Li$_{2}$PbGeS$_{4}$ (I-42m, tetragonal) | r2SCAN | calculated smallest direct gap: 2.709 eV
KYS2 (R-3m), (11-20) surface, 6.1 Å film | HSE06 | calculated smallest direct gap: 2.849 eV
MgZnO$_{2}$(0 0 1) slab (I4$_{1}$/amd, tetragonal), 10.6 Å film | PBE0@PBE | calculated smallest direct gap: 5.150 eV [experiment: MgZnO2 (alloy, P63mc): band gap = 4.5 eV (film)]
InAl$_{2}$P$_{2}$As(1 0 0) slab (Imm2, orthorhombic), 4.0 Å film | PBE+D3(BJ) | calculated smallest direct gap: 2.013 eV